DFT results

hexagonal ordered WS₀.₅Se₁.₅ [#187] by GFN1-xTB (tight binding) → theoretical band gap 1.03 eV
Sn7Ge [P-43m], +1.5% biaxial strain in the (110) plane by LDA → volume 33.3 Å³ per atom
rhombohedral BiAlO₃ [#161] by PBE → volume 11.4 Å³ per atom
zinc-blende ZnO, [111] axis strained uniaxially by -3% by PBE+D3(BJ) → theoretical smallest direct gap 0.730 eV [measured: unstrained ZnO (zinc blende, F-43m): band gap 3.27 eV]
trigonal ordered Cd₀.₂Zn₀.₈S [#156], -1% (0001) biaxial strain by SevenNet-l3i5+D3(BJ) (machine-learned potential) → volume 20.3 Å³ per atom
rhombohedral scandium aluminate (ScAlO₃) [#167], under an applied pressure of 20 GPa by PBEsol → hole mass (harmonic mean over directions) 0.896 m_e
ZrSn3S8 [P-3m1] by LDA (remark: doubtful: it includes the strain energy of another functional's geometry) → energy of formation -0.78 eV per atom
cubic vanadium mononitride by PBE (remark: without LO-TO splitting) → top optical phonon 363 cm⁻¹
trigonal Hg₆SSe₅ [#156] by PBEsol → density 7.982 g/cm³, mean distance to the nearest neighbour 2.626 Å, lattice constant a 4.305 Å, lattice constant c 21.13 Å, mean distance from the Hg site to its 4 nearest neighbours 2.639 Å
cubic strontium titanium oxide [#221] by PBEsol (remark: without LO-TO splitting) → top optical phonon 534 cm⁻¹ [measured: highest zone-centre phonon 544 cm⁻¹ (cubic perovskite, single crystal, 300 K, infrared ellipsometry)]
W3MoSe6Te2 [P3m1], +1.5% biaxial strain in the (0001) plane by GLLB-SC → hole mass (harmonic mean over directions) 0.889 m_e
trigonal HfZr₂CN₂ [#156] by PBEsol → energy of formation -1.67 eV per atom
tetragonal Mn₂CuAgIn₈ [#89] by MACE-MPA-0 (machine-learned potential) → bulk modulus 53 GPa
monoclinic Zn₂GaAl₃O₈ [#8], (100)-plane biaxial strain: +2.4%, cell clamped out of plane by SCAN → mean electron mass 0.30 electron masses
rhombohedral Li₂MnV₃O₈ [#160] by RPBE (remark: doubtful: it includes the strain energy of another functional's geometry) → energy of formation -2.01 eV per atom
cubic cesium aluminate (CsAlO₂) [#227] by MACE-MPA-0 (machine-learned potential) → volume 17.3 Å³ per atom [measured: volume 16.60 Å³/atom (diffraction)]